First-principles data

Q: What does GGA-PBE give for tetragonal barium cobalt indium germanide BaCo4In2Ge4 [I-42m, No. 121]?
A: The cell parameter a is 6.802 angstrom and the unit-cell parameter c is 8.390 angstrom.

Task: estimate the GGA-PBEsol result for orthorhombic vanadium ruthenium cobalt silicide V3RuCo2Si3 [Imm2, No. 44] (+1.2% biaxial strain in the (001) plane).
Answer: cell parameter a 3.911 angstrom, lattice parameter b 12.06 angstrom, unit-cell parameter c 5.351 angstrom, theoretical density 6.000 g/cc, mean nearest-neighbor separation 2.345 angstrom and minimum distance from Ru to its nearest neighbors 2.323 angstrom

Q: What does r²SCAN give for HfGeO4 [C2/m] (remark: doubtful: two programs disagree under PBEsol)?
A: The cell parameter a is 11.99 angstrom.

Task: estimate the DFT-LDA result for Cs2PbSnI6 [Pmc21].
Answer: cell parameter a 4.654 angstrom, lattice parameter b 17.23 angstrom, unit-cell parameter c 10.16 angstrom, theoretical density 5.513 g/cc, mean nearest-neighbor separation 3.229 angstrom and minimum distance from Pb to its nearest neighbors 3.051 angstrom

Task: estimate the GGA-PBEsol result for rhombohedral ZrSi2N4 [R3m, No. 160].
Answer: cell parameter a 5.725 angstrom, theoretical density 4.655 g/cc, mean nearest-neighbor separation 1.858 angstrom and maximum distance from N to its first-shell neighbors 2.147 angstrom

Task: estimate the GGA-PBE result for MgLa2O4 [I4/mmm] (+1.6% uniaxial strain along [110]).
Answer: cell parameter a 3.951 angstrom, unit-cell parameter c 12.52 angstrom, theoretical density 6.221 g/cc, mean nearest-neighbor separation 2.145 angstrom, minimum distance from La to its nearest neighbors 2.309 angstrom and maximum distance from La to its first-shell neighbors 2.868 angstrom

Task: estimate the GGA-PBEsol result for tetragonal Li4NH [I4_1/a, No. 88].
Answer: cell parameter a 4.811 angstrom, unit-cell parameter c 9.812 angstrom, theoretical density 1.251 g/cc and mean nearest-neighbor separation 1.926 angstrom
When it is measured, a = 4.886, c = 9.918 Å (tetragonal low-temperature phase, 298 K, powder XRD).

Task: estimate the GGA-PBE result for tetragonal manganese nickel antimonide Mn4NiSb2 [I4/mcm, No. 140].
Answer: cell parameter a 10.02 angstrom and unit-cell parameter c 4.678 angstrom

Task: estimate the GGA-PBEsol result for cubic copper oxide Cu2O [Pn-3m, No. 224] (+3% uniaxial strain along [111]).
Answer: cell parameter a 4.249 angstrom, theoretical density 6.203 g/cc, mean nearest-neighbor separation 1.840 angstrom, minimum distance from O to its nearest neighbors 1.840 angstrom, maximum distance from O to its first-shell neighbors 1.843 angstrom and mean strain normal to the load axis -1.523 %
As measured, unstrained Cu2O (cubic, Pn-3m) has a density of 6 g/cm³ (298 K). As measured, unstrained Cu2O (cuprite, Pn-3m) has a = 4.268 Å.

Task: estimate the GGA-PBEsol result for monoclinic CuCr2S2Te2 [Cm, No. 8] (-1.5% biaxial strain in the (100) plane).
Answer: cell parameter a 12.66 angstrom, lattice parameter b 7.157 angstrom, unit-cell parameter c 7.258 angstrom, theoretical density 5.955 g/cc, mean nearest-neighbor separation 2.344 angstrom and minimum distance from Cu to its nearest neighbors 2.165 angstrom

Q: What does GGA-PBE give for tetragonal Ba2Zr2N3F3 [P4mm, No. 99] (-1% biaxial strain in the (001) plane)?
A: The cell parameter a is 4.267 angstrom, the unit-cell parameter c is 9.564 angstrom, the theoretical density is 5.304 g/cc, the mean nearest-neighbor separation is 2.251 angstrom, the minimum distance from N to its nearest neighbors is 1.917 angstrom and the maximum distance from N to its first-shell neighbors is 2.164 angstrom.

Q: What does GGA-PBE give for hcp Fe [P6_3/mmc, No. 194] (+1.5% uniaxial strain along [11-20]) (remark: doubtful)?
A: The cell parameter a is 2.460 angstrom, the unit-cell parameter c is 3.875 angstrom, the theoretical density is 9.047 g/cc, the mean nearest-neighbor separation is 2.403 angstrom, the minimum distance from Fe to its nearest neighbors is 2.403 angstrom and the maximum distance from Fe to its first-shell neighbors is 2.495 angstrom.
When unstrained Fe (cubic) is measured, the density is 7.87 g/cm³.